At the GGA-PBEsol level, the (11-20) surface of Ti2Co2NiSi4 (space group P-3m1) (3.8 Å film) shows a density of states within about 0.2 eV of the Fermi level of 0.689 states/eV per atom.

At the r²SCAN level, Sb substituting for Ge (next to 3 Ge and 1 Sn) in Sn3Ge2 (space group Cm) (1 in 12) shows a lattice constant a of 14.66 Å, a lattice constant b of 4.449 Å, a lattice constant c of 10.80 Å, a mean distance from the doped site to its 4 nearest neighbours of 2.765 Å and a change in volume per atom of 2.200 %.

According to r²SCAN, In substituting for Pb (next to 1 Se and 5 Te) in Pb4SeTe3 (space group P-1) (1 in 16) has a lattice constant a of 4.537 Å, a lattice constant b of 7.872 Å, a lattice constant c of 7.871 Å, a mean distance from the doped site to its 6 nearest neighbours of 3.149 Å and a change in volume per atom of -0.863 %.

At the LDA level, YSc3Al4O12 (space group Pm) (remark: doubtful: it includes the strain energy of another functional's geometry) shows an energy of mixing from ScAlO3 and YAlO3 in the Pnma structure of 12.54 meV/atom.

According to r²SCAN, Nb4GeC2Sb (space group P-6m2) has a density of states within about 0.4 eV of the Fermi level of 0.436 states/eV per atom.

At the HSE level, substitutional Ru on the Ir site (Ru_Ir) in Al1 Ir2 Ti1 (space group #139) (1/16 substitution) shows a density of states within about 0.4 eV of the Fermi level of 0.173 states/eV per atom.

At the HSE level, substitutional Pt on the Pd site (Pt_Pd) in Ag1 Mg1 Pd1 Sr1 (space group #160) (1/8 substitution) shows a substitution energy of -0.3 eV.

At the HSE level, Li substituting for Ag (next to 4 Ag and 12 Au) in SrAu8Ag3 (space group Cm) (16.7% Li) shows a density of states within about 0.4 eV of the Fermi level of 0.237 states/eV per atom.

At the OFR2 level, Al2 Mo1 Ru3 (space group #65) shows a volume of 14 Å³ per atom.

According to LDA, a neutral Sc monovacancy (V_Sc) (site 3 of 5) in Al1 N7 Sc5 Y1 (space group #8) (42-site supercell, all Δμ = 0 relative to the elemental phases) (remark: doubtful: it includes the strain energy of another functional's geometry) has a formation energy of 10.1 eV.

According to r²SCAN, substitutional Ir (Ir_Ni) in hexagonal close-packed nickel (2.78% Ir substitution) has a density of states within about 0.4 eV of the Fermi level of 1.371 states/eV per atom, a spin polarisation near the Fermi level of -76.53 %, a net spin moment of the cell of 25.14 μB and a largest spin moment on one atom of 0.815 μB.

At the HISS level, substitutional Re on the Lu site (Re_Lu) in M-type lutetium orthotantalate (1/4 substitution) shows a computed widest gap near the Fermi level of 2.570 eV, a computed gap between filled and empty levels of 2.288 eV, a net spin moment of the cell of 2 μB and a largest spin moment on one atom of 1.244 μB.

According to r²SCAN, an atomically thin sheet of Nb3 Se2 (space group #139) (1 monolayer) has a density of states within about 0.2 eV of the Fermi level of 0.341 states/eV per atom.

According to r2SCAN+rVV10, the (11-20) surface of P1 Sc1 Se1 Zr1 (space group #160) (film thickness 5.5 Å) has a surface energy of 1.5 J/m².

According to HSE, substitutional Hg on the Ag site (Hg_Ag) (site 3 of 4) in Ag2 F5 (space group #2) (1/8 substitution) has a density of states within about 0.4 eV of the Fermi level of 0.100 states/eV per atom.

At the GGA-PBEsol level, B8 Co3 Fe5 (space group #8) shows a density of 7.357 g/cm³, a mean distance to the nearest neighbour of 1.951 Å, a lattice constant a of 7.841 Å, a lattice constant b of 5.992 Å, a lattice constant c of 5.212 Å and a β of the conventional cell of 90.22 °.

According to GGA-PBEsol, the (110) surface of Al4 Co1 Cu1 Ru2 (space group #99) (film thickness 4.2 Å) has a surface energy of 2.2 J/m².

According to HSE, Sc2Ir3In2 (space group Cm) has a density of states within about 0.4 eV of the Fermi level of 0.473 states/eV per atom.

At the HSE level, the (110) surface of Ba1 In2 Ir1 (space group #63) (film thickness 8.2 Å) shows a work function of 3.7 eV.

According to RS-DDH, distrontium stannate (space group #138) has a computed widest gap near the Fermi level of 5.527 eV and a computed gap between filled and empty levels of 5.527 eV. When Sr2SnO4 (Cmce) is measured, the optical gap is 4.6 eV (roughly, at an unstated temperature, by optical absorption).

At the HLE17 level, a (11-20) film of Pt2Al3 (about 8 Å thick) shows a density of states within about 0.2 eV of the Fermi level of 0.282 states/eV per atom.

According to HLE16, the (010) surface of Cd4 Hg1 Se1 Te4 (space group #8) (film thickness 9.1 Å) has an electron affinity of 4.8 eV.

At the GGA-PBEsol level, YCu3P2 (space group C2/m) shows a shortest distance between two atoms of 2.284 Å.

According to TASK, a neutral In self-interstitial (In_i) in Al1 As2 In3 P2 (space group #5) (32 atoms/cell) has a computed gap between filled and empty levels of 0.000 eV.